Calculated properties

According to GGA-PBEsol, α-CsPbI3 (Pm-3m) has a calculated lowest direct band-gap energy E_dir of 1.342 eV.
According to r²SCAN, Rb2Cs2PI (R-3m) has a calculated lowest direct band-gap energy E_dir of 0.391 eV.
When SrTiO3 (Pm-3m) is measured, the smallest direct gap is 3.85 eV (spectroscopic ellipsometry at room temperature). At the HSE level, cubic SrTiO3 (Pm-3m) shows a calculated lowest direct band-gap energy E_dir of 3.687 eV.
At the GW (G0W0 from PBE) level, Al1 Ga1 In1 P3 (P3m1, #156) (+2% biaxial strain in the (0001) plane, other dimensions held) shows a calculated lowest direct band-gap energy E_dir of 1.713 eV.